Computed values

Task: estimate the r2SCAN result for HfNbInC in P-3m1, #164.
Answer: cell volume per atom 16.7 Å³/atom

Q: What does HSE06 give for Cs2ZnSnTe4 in I-42m?
A: The cell volume per atom is 39.6 Å³/atom.

Task: estimate the MACE-MPA-0 (machine-learned potential) result for Zr2Mo3Si4 in P21/c, #14.
Answer: cell volume per atom 15.9 Å³/atom

Q: What does r2SCAN give for niobium diarsenide in C2/m, #12?
A: The cell volume per atom is 18.2 Å³/atom.
In the lab, NbAs2 (C2/m) shows a volume of 18.01 Å³/atom (295 K, diffraction).

Q: What does r2SCAN give for TiAuCu2 in Fm-3m?
A: The cell volume per atom is 13.9 Å³/atom.

Task: estimate the PBEsol result for MgAgCu2 in I4/mmm, #139.
Answer: cell volume per atom 14.2 Å³/atom

Task: estimate the r2SCAN result for V4Rh4Co in I4/mmm, #139.
Answer: cell volume per atom 13.1 Å³/atom

Task: estimate the r2SCAN result for Ni6CoCu2In6 in R-3, #148.
Answer: cell volume per atom 15.8 Å³/atom

Task: estimate the PET-OMat-S (machine-learned potential) result for CaRu2CP in Cmcm.
Answer: cell volume per atom 14.9 Å³/atom

Q: What does rVV10 give for U2SbN2 in I4/mmm, #139?
A: The cell volume per atom is 19.1 Å³/atom.
In experiments on U2SbN2 (I4/mmm), the volume is 18.67 Å³/atom (diffraction).

Q: What does PBEsol give for CaRuCoSi2 in I-4m2, #119?
A: The cell volume per atom is 15.6 Å³/atom.

Task: estimate the MACE-MPA-0 (machine-learned potential) result for RbAuO in I4/mmm, #139.
Answer: cell volume per atom 25.3 Å³/atom

Task: estimate the PET-OMat-S (machine-learned potential) result for Ta2NbW2Mo4 in C2/m, #12.
Answer: cell volume per atom 16.6 Å³/atom

Q: What does r2SCAN give for VMoNi14 in Imm2?
A: The cell volume per atom is 10.8 Å³/atom.

Task: estimate the r2SCAN result for IrAu2Zn6 in C2/m, #12.
Answer: cell volume per atom 14.6 Å³/atom

Task: estimate the r2SCAN result for Mn2Fe2Pd3 in Imm2, #44 (remark: doubtful: it relaxed to a cell whose proportions differ from the given one's by over 8%).
Answer: cell volume per atom 14.2 Å³/atom